Calculated properties

crystal; space group; case; functional; remark; calculated smallest direct gap [eV]; lab value
6H-SiC; P63mc; +1.5% uniaxial strain along [0001]; PBE0@PBE; -; 4.773; unstrained SiC (3C, F-43m): smallest direct gap 5.8 eV (X5v-X1c critical point transition, assigned with band calculation, reflectivity)
PtS; P42/mmc; -1.5% uniaxial strain along [001]; hybrid DFT (HSE06); -; 1.905; unstrained PtS (P42/mmc): band gap 0.64 eV (thermal gap)
quartz (silica); P3_121, trigonal; (0001)-plane biaxial strain: -1.5%; HSE06@PBE; -; 8.033; unstrained SiO2 (P42/mnm): optical gap 8.75 eV (single crystal, 290 K, optical absorption threshold)
rutile SnO2; P42/mnm; -4.5% biaxial strain in the (001) plane; DFT-PBEsol; doubtful; 1.310; unstrained SnO2 (tetragonal, P42/mnm): band gap 3.6 eV
hexagonal zinc telluride; P6_3mc, hexagonal; under uniaxial strain of +2.4% in the [0001] direction, other dimensions fixed; hybrid DFT (HSE06); -; 2.112; ZnTe (P63mc): band gap 2.3 eV (nanostructure, micro-photoluminescence of single nanowires at room temperature)
orthorhombic iron diarsenide; Pnnm, orthorhombic; -; DFT (LDA); -; 0.441; -
rhombohedral Zn2STe; R3m, rhombohedral; under uniaxial strain of -1.5% in the [0001] direction, other dimensions fixed; DFT (LDA); -; 0.370; -
rhombohedral Ba2AsCl; R-3m, rhombohedral; constrained to the Ba2PCl lattice; DFT (r2SCAN); -; 1.288; -
antifluorite lithium selenide; -; -; PBE0@PBE; -; 5.097; -
cubic rubidium selenide; -; (001)-plane biaxial strain: -1.2%; HSE06@PBE; -; 2.995; -
perovskite potassium magnesium fluoride; -; under 9 GPa pressure; HSE06@PBE; -; 10.65; -
antifluorite rubidium sulfide; -; (110)-plane biaxial strain: +1.2%; GW (G0W0@PBE); -; 3.952; -
hexagonal boron nitride; P-6m2, hexagonal; -; rev-vdW-DF2; -; 4.402; BN (hexagonal (layered), P63/mmc): smallest direct gap 6.42 eV (film, 300 K, photocurrent excitation spectroscopy)
ScInN2; P4/nmm; -; DFT (r2SCAN); -; 1.016; -
Ca2ZnN2; I4/mmm; +1.6% biaxial strain in the (001) plane; HSE06@PBE; -; 2.070; unstrained Ca2ZnN2 (crystalline Ca2ZnN2, I4/mmm): smallest direct gap 1.9 eV (powder)
zinc-blende BeS; F-43m; +2.4% uniaxial strain along [111], other dimensions held; GW (G0W0@PBE); -; 6.959; -
KTaO3; Pm-3m; -1.2% biaxial strain in the (001) plane; HSE06@PBE; -; 4.582; unstrained KTaO3 (Pm-3m): smallest direct gap 4.35 eV (single crystal, spectroscopic ellipsometry)
Y3GaN4; P-4m2; -; DFT (LDA); -; 1.726; -
trigonal ScGaN2; P3m1, trigonal; constrained to the ScInN2 lattice; PBE0; -; 3.156; -
trigonal B2NP; P3m1, trigonal; (0001)-plane biaxial strain: +0.75%; PBE0; -; 2.667; -
cubic K2NaInF6; Fm-3m, cubic; -; hybrid DFT (HSE06); -; 7.674; -
hexagonal lithium peroxide; P6_3/mmc, hexagonal; -; GW (G0W0@PBE); -; 5.326; optical gap 3.0 eV (powder, 295 K, UV/Vis diffuse reflectance)
trigonal InAlPAs; P3m1, trigonal; (0001)-plane biaxial strain: +1.2%; HSE06@PBE; -; 1.874; -
tetragonal Al2AsSb; P-4m2, tetragonal; (001)-plane biaxial strain: +2%, cell clamped out of plane; DFT-PBE; -; 0.658; -